{"formula": "Mo1 Re1 S4", "case": "two-dimensional structure", "xc": "optB88-vdW", "vacuum work function [eV]": 4.77}
{"formula": "Ge1 Ni2 Si1", "sg": "P21/m, monoclinic", "case": "-1% biaxial strain in the (001) plane", "xc": "r²SCAN", "density of states within about 0.4 eV of the Fermi energy [states/eV per atom]": 0.273}
{"formula": "Fe1 Ir2 Mn1 O6", "sg": "C2/m, monoclinic", "xc": "PBE+U", "average volume per atom [Å³ per atom]": 12.1}
{"formula": "BaSrHfTiO6", "sg": "Pmmm", "case": "-3% uniaxial strain along [001], other dimensions held", "xc": "PBE0+D3(BJ)", "calculated VBM–CBM gap [eV]": 4.70}
{"formula": "Ag3 Pt1", "sg": "Pm-3m, cubic", "case": "+1.5% biaxial strain in the (001) plane", "xc": "GGA-PBEsol", "remark": "doubtful", "density of states within about 0.2 eV of the Fermi energy [states/eV per atom]": 0.289}
{"formula": "F4 Li1 V1", "sg": "I41md, tetragonal", "xc": "GGA-PBEsol", "unit-cell parameter a [Å]": 6.508, "c-axis lattice parameter [Å]": 6.069, "density ρ [g/cc]": 3.459, "nearest-neighbor distance averaged over all atoms [Å]": 1.916, "shortest F–neighbor distance in the first coordination shell [Å]": 1.885, "longest F bond length in the first coordination shell [Å]": 2.165}
{"formula": "S1 Se1 Sn1", "sg": "P1, triclinic", "case": "+1% biaxial strain in the (001) plane", "xc": "HSEsol", "calculated lowest direct bandgap [eV]": 1.590}
{"formula": "NaHF2", "sg": "R-3m", "xc": "PBEsol+D3(BJ)", "heat of formation [eV atom⁻¹]": -2.31, "observed": "formation enthalpy -920.5 kJ/mol (298.15 K, evaluated thermochemical table)"}
{"formula": "La1 O8 P3", "sg": "Cm, monoclinic", "xc": "TPSS", "hole eff. mass (directional harmonic avg.) [m0]": 1.784}
{"formula": "As1 Cd1 P1 Ti1", "sg": "R3m, rhombohedral", "case": "-2% biaxial strain in the (0001) plane", "xc": "PET-MAD-S 1.6 (machine-learned potential)", "lowest Γ-point phonon frequency excluding acoustic modes (imaginary reported as negative) [cm^-1]": 44.47}
{"formula": "F5 Li2 Na3", "sg": "R-3m, rhombohedral", "case": "+4.5% uniaxial strain along [0001]", "xc": "GGA-PBEsol", "unit-cell parameter a [Å]": 3.064, "c-axis lattice parameter [Å]": 40.09, "density ρ [g/cc]": 2.719, "nearest-neighbor distance averaged over all atoms [Å]": 2.186, "shortest Li–neighbor distance in the first coordination shell [Å]": 2.120, "longest Li bond length in the first coordination shell [Å]": 2.120}
{"formula": "Nb1 S2 Se2 W1", "sg": "P3m1, trigonal", "xc": "GFN1-xTB (tight binding)", "density of states within about 0.2 eV of the Fermi energy [states/eV per atom]": 0.770, "C11 [GPa]": 139.0, "C12 [GPa]": 35.18, "C13 [GPa]": 16.24, "C33 [GPa]": 91.23, "C44 [GPa]": -4.00}
{"formula": "Fe5Ni3", "sg": "C222", "case": "+2% biaxial strain in the (001) plane, other dimensions held", "xc": "EAM (force field)", "remark": "doubtful: it relaxed to a cell whose proportions differ from the given one's by over 8%", "energy difference ΔE with respect to the unstrained lattice [meV per atom]": 14.30, "mean in-plane stress (negative in compression) [GPa]": 9.599}
{"formula": "sanmartinite (ZnWO4)", "xc": "GGA-PBEsol", "CBM effective mass [m0]": 1.37}
{"formula": "Ni1 Ru1 Si4", "sg": "R-3m, rhombohedral", "case": "at 6 GPa", "xc": "RPBE", "calculated VBM–CBM gap [eV]": 0.00}
{"formula": "Bi1 Li1 O6 Pb2", "sg": "P4/mmm, tetragonal", "xc": "DFT-LDA", "remark": "doubtful", "density of states within about 0.2 eV of the Fermi energy [states/eV per atom]": 0.092}
{"formula": "body-centered cubic Ni", "xc": "rSCAN", "density of states within about 0.2 eV of the Fermi energy [states/eV per atom]": 1.137, "Fermi-surface average of v_F [10⁵ m/s]": 3.747, "DOS spin polarization near E_F [%]": -72.61, "largest single-site spin moment (m_max) [μ_B]": 0.617, "E − E_fcc [meV per atom]": 111.8, "observed": "Ni (Fm-3m): ordered moment 0.62 μB (for Ni, neutron scattering)"}
{"formula": "Ge1 O4 Si1", "sg": "Cmmm, orthorhombic", "case": "-0.75% biaxial strain in the (001) plane", "xc": "rigid-ion Morse (force field)", "energy difference ΔE with respect to the unstrained lattice [meV per atom]": 1.527, "mean in-plane stress (negative in compression) [GPa]": -3.737}
{"formula": "Al2 Ga1 O6 Sc1", "sg": "Pmma, orthorhombic", "case": "Pmma order with 67% unlike pairs", "xc": "rSCAN", "remark": "doubtful: it includes the strain energy of another functional's geometry", "heat of formation [eV atom⁻¹]": -3.07}
{"formula": "I3 Y1", "case": "two-dimensional structure, on the lattice of SbI3", "xc": "DFT-LDA", "E_vac − E_VBM [eV]": 6.47}
{"formula": "Cd1 Mg1 O6 Zn4", "sg": "Cm, monoclinic", "xc": "GGA-PBEsol", "hole eff. mass (directional harmonic avg.) [m0]": 0.504, "Hill-averaged shear modulus G_H [GPa]": 35.41, "VRH Young's modulus [GPa]": 97.49}
{"formula": "Al2 Ga1 N4 Y1", "sg": "C2/m, monoclinic", "case": "+1% uniaxial strain along [100]", "xc": "HSE06@PBE", "calculated lowest direct bandgap [eV]": 3.119}
{"formula": "Ag1 O3 Te1 Tl1", "sg": "Iba2, orthorhombic", "xc": "rev-vdW-DF2", "average volume per atom [Å³ per atom]": 17.7}
{"formula": "Ge1 Mg2 O6 Ti1", "sg": "R3, rhombohedral", "xc": "GGA-PBEsol", "heat of formation [eV atom⁻¹]": -2.62}
{"formula": "Ge1 Si1", "sg": "P3m1, trigonal", "case": "-0.75% biaxial strain in the (0001) plane", "xc": "GGA-PBEsol", "(0001) out-of-plane strain [%]": 0.318}
{"formula": "rock-salt ZrC", "sg": "Fm-3m, cubic", "xc": "GGA-PBEsol", "density of states within about 0.2 eV of the Fermi energy [states/eV per atom]": 0.154, "Fermi-surface average of v_F [10⁵ m/s]": 5.583, "Hill-averaged shear modulus G_H [GPa]": 170.8, "VRH Young's modulus [GPa]": 413.1, "C11 [GPa]": 498.9, "C12 [GPa]": 105.3, "observed": "shear modulus 162 GPa (298 K), Young's modulus 400 GPa (B1), C11 470 GPa (roughly, at room temperature, from phonon dispersion curves), C12 98.7 GPa (cubic, single crystal, 298 K)"}
{"formula": "Cd1 Cu3 S3 Se1", "sg": "Amm2, orthorhombic", "xc": "GGA-PBE", "heat of formation [eV atom⁻¹]": -0.22}
{"formula": "SnTiO3", "sg": "Imma", "xc": "r²SCAN", "density ρ [g/cc]": 5.905, "nearest-neighbor distance averaged over all atoms [Å]": 2.068, "unit-cell parameter a [Å]": 5.560, "b lattice parameter [Å]": 7.675, "c-axis lattice parameter [Å]": 5.657, "average distance from the Sn site to its 12 nearest neighbors [Å]": 2.785}
{"formula": "Ag1 Bi1 O2", "sg": "C2/m, monoclinic", "case": "-1.2% uniaxial strain along [001]", "xc": "HSE06@PBE", "calculated lowest direct bandgap [eV]": 2.977}
{"formula": "Se2 Sn1 Zn1", "case": "two-dimensional structure", "xc": "r²SCAN", "remark": "doubtful", "E_vac − E_VBM [eV]": 6.47}
{"formula": "Ge1 N4 Si2", "sg": "Cc, monoclinic", "case": "-2.25% biaxial strain in the (001) plane, other dimensions held", "xc": "PET-OMat-S (machine-learned potential)", "energy difference ΔE with respect to the unstrained lattice [meV per atom]": 19.07, "mean in-plane stress (negative in compression) [GPa]": -13.74}
{"formula": "In2 Se1 Te1", "case": "two-dimensional structure, +1% biaxial strain in its plane", "xc": "HSE", "calculated lowest direct bandgap [eV]": 2.008}